Calculated properties

Calculations on Be in No. 194 with DFT (LDA) yield an average volume per atom of 7.5 A^3/atom. Measurements on it find a volume of 8.11 Å³/atom (diffraction).
With vdW-DF2, we obtain for orthorhombic EuMnO3 an average volume per atom of 12.1 A^3/atom. In the lab, it shows a volume of 11.67 Å³/atom (diffraction).
Calculations on Cs2CrO4 in No. 62 with hybrid DFT (HSE06) yield an average volume per atom of 21.9 A^3/atom. As measured, it has a volume of 20.71 Å³/atom (diffraction).
With B3LYP, we obtain for Na2In2SiS6 in No. 9 an average volume per atom of 26.7 A^3/atom. Measurements on it find a volume of 24.43 Å³/atom (293 K, diffraction).
Calculations on KB6 in Pm-3m with vdW-DF-cx yield an average volume per atom of 10.7 A^3/atom.
Calculations on tetragonal GdC2 with optB88-vdW yield an average volume per atom of 14.6 A^3/atom.
With DFT (r2SCAN), we obtain for rock-salt LiBr an average volume per atom of 20.6 A^3/atom. Experimentally, it has a volume of 20.81 Å³/atom (diffraction).
With vdW-DF2, we obtain for SiB6 in Pm-3m an average volume per atom of 10.4 A^3/atom. Measurements on it find a volume of 10.06 Å³/atom (diffraction).
With HSE06+D3, we obtain for rock-salt ThC in No. 225 an average volume per atom of 18.5 A^3/atom.
Calculations on spinel CuRh2S4 with r²SCAN0 yield an average volume per atom of 16.6 A^3/atom. When it is measured, the volume is 16.76 Å³/atom (diffraction).
With optB86b-vdW, we obtain for CeVO4 in No. 141 an average volume per atom of 14.4 A^3/atom. As measured, CeVO4 (I41/amd) has a volume of 14.83 Å³/atom (diffraction).
With revPBE+D3, we obtain for Ca3Fe2Si3O12 garnet an average volume per atom of 11.1 A^3/atom. When it is measured, the volume is 10.94 Å³/atom (100 K, diffraction).